DFT results

compound, space group, case, experiment, functional, volume [Å³ per atom]
NaKSiF₆, R3, -, NaKSiF6 (Pnma): volume = 13.94 Å³/atom (diffraction), r²SCAN, 13.8
cesium thallium iodide CsTlI₂, P4/mmm, -, -, r²SCAN+rVV10, 41.6
sodium hafnium chloride Na₂HfCl₆, P-31m, -, -, r²SCAN+rVV10, 25.9
ordered In₀.₇₅Al₀.₂₅As₀.₂₅P₀.₇₅, Pmm2, -, -, HSE, 24.8
K₂₂Si₁₀O₂₁, P1, -, -, r²SCAN, 20.2
lithium gadolinium sulfide LiGdS₂, R-3m, -, -, r²SCAN, 20.9
Sn2AsBr, R-3m, -, -, r²SCAN+rVV10, 28.3
cubic AlLiK₂F₆, -, -, volume = 12.06 Å³/atom (diffraction), r²SCAN, 11.9
AuGeP, R3m, -, -, optB86b-vdW, 21.9
RbPo2, I4/mmm, -, -, r²SCAN+rVV10, 44.1
SnBrF, P4/nmm, -, -, r²SCAN+rVV10, 21.3
Ti₃CO, P3m1, -, -, r²SCAN, 11.6
Sn₆SiO₈, F-43m, -, Sn6SiO8 (P63mc): volume = 18.77 Å³/atom (diffraction), HSE, 18.6
Te₂Se, C2, -, -, r²SCAN+rVV10, 31.3
BiSbO₄, P2/c, -, "BiSbO4 (C2/c): volume = 12.86 Å³/atom (293 K, diffraction)", r²SCAN, 13.6
NiPtIn2Sn2, P-4m2, -, -, r²SCAN, 20.9
Ti2CN, P4/mmm, -, -, r²SCAN, 9.8
NbPO₅, Pc, no spin, "NbPO5 (P4/n): volume = 11.97 Å³/atom (298 K, diffraction)", r²SCAN, 14.2
ordered K₀.₅Na₀.₅CdP, Pmma, -, -, r²SCAN+rVV10, 24.9
BaGe5, P6/mmm, -, "BaGe5 (Imma): volume = 23.24 Å³/atom (293 K, diffraction)", GGA-PBEsol, 22.1
CaSiH, R-3m, -, -, r²SCAN+rVV10, 17.2
ZrPtSn, Pnma, -, -, r²SCAN, 19.8
intermetallic Ba₃Pt₂, P4/mbm, -, -, r²SCAN, 32.8
titanium tin arsenide Ti₂SnAs, P-6m2, -, -, r²SCAN, 19.6
hafnium nickel hydride Hf₂NiH₂, I4/mmm, -, -, r²SCAN, 11.6
Lu(NH3)I3, Pm, -, -, r²SCAN+D3, 26.0
yttrium rhodium hydride YRhH₃, Cmcm, -, -, GGA-PBEsol, 9.8
LiScPd3, Cmmm, -, -, r²SCAN, 15.3
intermetallic Pd₃Al₇, Im-3m, -, -, r²SCAN, 16.6
intermetallic ScAu₂, I4/mmm, -, -, r²SCAN, 18.3
lithium manganese phosphide Li₂MnP₂, I-42d, -, -, r²SCAN, 18.4
gallium sulfide Ga₆S₇, P-3m1, -, -, r²SCAN, 22.0